Zn5Ag3Al4 (Cm) was studied in PBEsol+D3(BJ) (remark: doubtful: it includes the strain energy of another functional's geometry), where its formation energy from the elements equals 0.0 eV/atom.

Within PBEsol, MgTiIrGa (F-43m) is found to have a unit-cell edge length a of 6.176 angstrom, a calculated density of 9.422 g/cm³ and a ⟨dNN⟩ of 2.674 angstrom.

Within PBEsol, ScHfZnSn (P4mm, #99) is found to have a min. optical phonon freq. at Γ (imag. as negative) of 80.83 cm^-1, a phonon-limited basal-plane resistivity at 300 K of 58.03 μΩ-cm, a ρph(300 K) along c of 116.6 μΩ-cm, an e-ph coupling constant of 0.848 and an electronic mean free path ℓ at 300 K of 2.185 nm.

Within HSE06, Ca4Al3GaO10 (C2/m) is found to have an average nearest-neighbor distance around Al (CN = 4) of 1.815 angstrom and an average nearest-neighbor distance around Ga (CN = 4) of 1.952 angstrom.

Within PBEsol, AuPd2Sn (P4/mmm, #123) is found to have a K0 of 167 GPa.

rock-salt ZnO was studied in vdW-DF-cx, where its volume per atom equals 10 Å^3/atom. Experiment gives ZnO (P63mc) a volume of 11.90 Å³/atom (293 K, diffraction).

Pb4AsI5 (C2/m, #12) was studied in r²SCAN, where its hole conductivity effective mass (directional harmonic mean) equals 0.255 m0.

ZrGa2Al3 (P-4m2, #115) was studied in TM, where its volume per atom equals 18 Å^3/atom.

TaRhCo (P63/mmc) was studied in PBEsol, where its DOS within ~0.2 eV of EF equals 0.928 states/eV per atom, its Voigt–Reuss–Hill shear modulus equals 99.04 GPa, its E_VRH equals 265.0 GPa, its elastic tensor component C11 equals 449.8 GPa, its elastic tensor component C12 equals 229.0 GPa and its elastic tensor component C13 equals 155.4 GPa.

NaLa2RuO6 (C2/m) was studied in HSEsol (remark: not the ground state), where its K0 equals 110 GPa.

InSb2O4Br (P4/mmm) was studied in HSE06, where its formation energy from the elements equals -1.3 eV/atom.

HfRuAl2 (F-43m, #216) was studied in HSE06, where its calculated minimum direct band gap equals 0.460 eV.

Within vdW-DF2, ScInO3 (Pmn21) is found to have a hole conductivity effective mass (directional harmonic mean) of 2.556 m0.

Within optB88-vdW, Na4H2O2BrCl (Pm, #6) is found to have a calculated Eg of 3.6 eV.

Ge2PtS2Te (P3m1, #156) was studied in PET-OMAD-S (machine-learned potential) (remark: without LO-TO splitting), where its ω_max(Γ) equals 240 cm^-1.

tetragonal BaPbO3 (+1% biaxial strain in the (100) plane) was studied in PBE0, where its volume per atom equals 16 Å^3/atom. As measured, unstrained BaPbO3 (C2/m) has a volume of 15.47 Å³/atom (diffraction).